At the LDA level, cubic ZrAg3KSe4 [P-43m] shows a computed band-gap energy of 1.01 eV.

According to HSE06, the (010) surface of Cu2SnS3 [Fdd2] (17.1 Å film) has a computed band-gap energy of 0.83 eV.

According to HSE06, the (001) surface of monoclinic InCuAu3 [P2_1/c] (16.6 Å film) has a computed band-gap energy of 0.00 eV.

At the GW (G0W0 from r2SCAN) level, the (010) surface of monoclinic Ga2Si2O7 [P2_1/c] (4.7 Å film) shows a computed band-gap energy of 6.14 eV.

At the r2SCAN+D3(BJ) level, tetragonal V2S [P4/nmm] shows a computed band-gap energy of 0.00 eV.

According to HSE06, a (001) film of Hf4VC5 (about 11 Å thick ({100} on the underlying cubic axes), with B for the outermost C) has a computed band-gap energy of 0.00 eV.

At the rVV10 level, a sheet of ScGe2Sb3Te8 [Cm] (1 layer) (remark: doubtful: the gap is so narrow that the bands may be crossed or inverted) shows a computed band-gap energy of 0.05 eV.

At the SCAN level, the (100) surface of monoclinic ThCsS2F [P2_1/m] (7.9 Å film) shows a computed band-gap energy of 3.37 eV.

At the PBEsol level, the (11-20) surface of trigonal Zn2LaAs2 [P-3m1] (8.5 Å film) shows a computed band-gap energy of 0.00 eV.

According to LDA+U, trigonal CrLiSe2 [P-3m1] has a computed band-gap energy of 0.52 eV.

At the r2SCAN level, the (110) surface of MgMnRhPt [F-43m] (6.5 Å film) shows a computed band-gap energy of 0.00 eV.

According to r2SCAN, tetragonal MgCs2I4 [I4/mmm] has a computed band-gap energy of 3.23 eV.

According to HISS, a film, in (100) orientation, of Cu2Ba2O3 (about 13 Å thick (on the ordered crystal's own axes), with Ca for the outermost Ba) has a computed band-gap energy of 3.58 eV.

According to PBEsol, SnO2 [P63/mmc] has a computed band-gap energy of 1.58 eV. Experiment gives SnO2 (rutile, P42/mnm) a band gap of 3.8 eV (powder, UV-vis-NIR diffuse reflectance).

At the HSE06 level, the (100) surface of orthorhombic Bi2CdBa2 [Cmc2_1] (5.0 Å film) shows a computed band-gap energy of 1.33 eV.

At the HSE06 level, rhombohedral SnRaF6 [R-3] shows a computed band-gap energy of 7.55 eV.

According to vdW-DF3-opt2, the (010) surface of orthorhombic BiInTe [Pnma] (6.7 Å film) has a computed band-gap energy of 0.46 eV.

According to r2SCAN, the (001) surface of cubic Ca8PN4 [F-43m] (5.2 Å film) has a computed band-gap energy of 0.00 eV.

According to HSE06, trigonal PbLi2F6 [P-31m] has a computed band-gap energy of 5.28 eV.

According to HSE06, the (11-20) surface of rhombohedral AlInTe2 [R3m] (4.1 Å film) has a computed band-gap energy of 1.22 eV.

According to HSE06, rhombohedral Lu4Na4SeS7 [R3m] has a computed band-gap energy of 3.19 eV.

At the r2SCAN+D3(BJ) level, the (11-20) surface of MgSc4C2S [P-6m2] (8.4 Å film) shows a computed band-gap energy of 0.00 eV.

According to r2SCAN50, cubic TaKO3 [Pm-3m] has a computed band-gap energy of 6.80 eV. In experiments on it, the band gap is 3.5 eV (perovskite, approximate).

At the HSE06 level, the (11-20) surface of rhombohedral YLaGeSe [R3m] (6.3 Å film) shows a computed band-gap energy of 0.00 eV.